DFT results

(101) tetragonal Th$_3$Ge$_2$ surface [P4/mbm], film 5.5 angstroms in thickness; DFT (PBEsol); calculated bandgap 0.00 eV
SnO [Pmn21]; PBE+D3 (remark: doubtful: it relaxed to a cell whose proportions differ from the given one's by over 8%); cell volume per atom 18.8 Å^3/atom; vs expt.: SnO (P4/nmm): volume 18.13 Å³/atom (296 K, diffraction)
Ta2WMo2 [Fmmm], (010) surface, 4.6 Å film; DFT (PBEsol); density of states within about 0.2 eV of the Fermi energy 1.232 states/eV per atom
(11$\bar{2}$0) rhombohedral nickel germanide surface [R$\bar{3}$m], film 9.8 angstroms in thickness; DFT-LDA; work function Φ 4.61 eV
monoclinic SnPtSSe$_3$ [Pm], neutral Pt on the Se site (site 3 of 6), 24-atom supercell, elemental reference states; SevenNet-l3i5 (machine-learned potential) (remark: doubtful: it includes the strain energy of another functional's geometry); formation energy 0.40 eV
(001) cubic manganese(II) selenide surface [Fm$\bar{3}$m], film 13.1 angstroms in thickness; RPBE (remark: not the ground state); magnetic moment per atom 2.24 Bohr magnetons per atom
InSbSeTe2 [R3m]; PBE+D3(BJ); Voigt–Reuss–Hill shear modulus 10.98 GPa; Young's modulus (Voigt–Reuss–Hill average) 29.97 GPa; C11 72.25 GPa; C12 33.56 GPa; C13 26.42 GPa; C33 37.82 GPa
monoclinic Si$_2$CGe [Pm], neutral vacancy on the Ge sublattice (site 1 of 2), 32-atom supercell, elemental reference states; DFT (PBE) (remark: doubtful: it includes the strain energy of another functional's geometry); formation energy 0.84 eV